Computed values

crystal, space group, measured, theory, remark, volume [Å³ per atom]
TaNb2Cd2, I4/mmm, -, DFT (r2SCAN), -, 19.2
PbTiAlSnO6, Pm, -, MACE-MPA-0 (machine-learned potential), doubtful: it relaxed to a cell whose proportions differ from the given one's by over 8%, 13.1
scheelite hafnium germanate, -, volume 10.34 Å³/atom (diffraction), hybrid DFT (HSE06), -, 10.3
Fe2Ir4Pt3, C2/m, -, DFT-PBEsol, not the ground state, 13.8
CeTeCl, P4/nmm, -, DFT-PBEsol, -, 26.3
YSI, Pmmn, -, HSE06+D3, -, 35.0
Li8Be4Sn3Ge, P-43m, -, DFT-PBEsol, -, 13.9
Ga4Al2PAs5, R3, -, PET-OMat-S (machine-learned potential), -, 23.2
PbGe3Te12, I4/mmm, -, SG4, -, 29.2
LiLaO2, P4/nmm, -, SevenNet-0 (machine-learned potential), -, 14.6
Y8RuIrSe6, Immm, -, DFT-PBEsol, -, 23.5
PdPb2, I4/mcm, volume 22.95 Å³/atom (diffraction), hybrid DFT (HSE06), -, 23.5